Computed values

With r²SCAN, we obtain for Sc3ZnB5 in P-3m1, #164 a V/N of 11.4 Å^3/atom. With HSE06+D3, we obtain for AlSbTe3 in R3m a V/N of 30.9 Å^3/atom. With r²SCAN, we obtain for TiGeF6 in Cc a V/N of 14.6 Å^3/atom. Calculations on Sr3Nb3Mo4S14F3 in P1, #1 with r²SCAN yield a V/N of 20.1 Å^3/atom. With r²SCAN, we obtain for InGa2N3 in Cmc2_1, #36 a V/N of 12.7 Å^3/atom. With r2SCAN+rVV10, we obtain for NaB7PO2N7F2 in P-1, #2 a V/N of 12.3 Å^3/atom. Calculations on LiGaSiAs2Te in Cc, #9 with r2SCAN+rVV10 yield a V/N of 24.0 Å^3/atom. With r²SCAN, we obtain for Li4NbO4 in P2/c a V/N of 10.5 Å^3/atom. Calculations on 1T-rhodium ditelluride in P-3m1, #164 with r²SCAN yield a V/N of 24.7 Å^3/atom. In the lab, RhTe2 (Pa-3) shows a volume of 22.27 Å³/atom (diffraction). With r²SCAN, we obtain for GeP2 in Pa-3 a V/N of 17.7 Å^3/atom. With r2SCAN+rVV10, we obtain for Zn2Sn2Sb3P in C2, #5 a V/N of 28.6 Å^3/atom. Calculations on CaNd3Sc4Te8 in R3m, #160 with r²SCAN yield a V/N of 28.9 Å^3/atom. Calculations on BaGa4O7 in C2/c with r²SCAN yield a V/N of 15.0 Å^3/atom. With r2SCAN+rVV10, we obtain for TlBi in P-6m2, #187 a V/N of 30.9 Å^3/atom. With r²SCAN, we obtain for Ag2AuGe2Si3P6 in I-42m, #121 a V/N of 18.9 Å^3/atom. Calculations on Si2(CN2)N2 in P2_1, #4 with r2SCAN+rVV10 yield a V/N of 12.7 Å^3/atom. Calculations on Cd2GaAsS2 in P3m1, #156 with r2SCAN+rVV10 yield a V/N of 24.1 Å^3/atom. Calculations on ordered Ga0.2Al0.8 in R-3m, #166 with revTPSS yield a V/N of 16.3 Å^3/atom. With r2SCAN+U, we obtain for Cu3Ta7O19 in C2, #5 a V/N of 11.9 Å^3/atom. With HSEsol, we obtain for TlPaO3 in Pm-3m, #221 a V/N of 16.3 Å^3/atom. With r²SCAN, we obtain for TiNbN2 in R-3m, #166 a V/N of 10.1 Å^3/atom. Calculations on KBaInH6 in F-43m with HSE yield a V/N of 15.2 Å^3/atom. Calculations on KLa2Sc2Ru2As2O5 in I4/mmm, #139 with r²SCAN yield a V/N of 16.1 Å^3/atom. Calculations on BaSn2O5 in Cmce with HSE yield a V/N of 14.5 Å^3/atom. Calculations on Sc18C2O6N9H in Pmmm, #47 with r²SCAN yield a V/N of 11.4 Å^3/atom. With r²SCAN, we obtain for TcMn3B4 in Cmc2_1, #36 a V/N of 8.9 Å^3/atom. With r²SCAN, we obtain for HfTaWGe in Cmcm a V/N of 17.5 Å^3/atom. With r2SCAN+U, we obtain for Cu4Pt3O8 in R-3m, #166 a V/N of 12.5 Å^3/atom. With r²SCAN, we obtain for CaRuAl4As2 in R-3m, #166 a V/N of 19.8 Å^3/atom. Calculations on HfTa4MoAs6 in P-6m2, #187 with r²SCAN yield a V/N of 17.5 Å^3/atom. With r²SCAN, we obtain for SrYNiO4 in I4mm, #107 a V/N of 12.1 Å^3/atom. Calculations on CuZnO2 in C2 with r2SCAN+U yield a V/N of 9.8 Å^3/atom.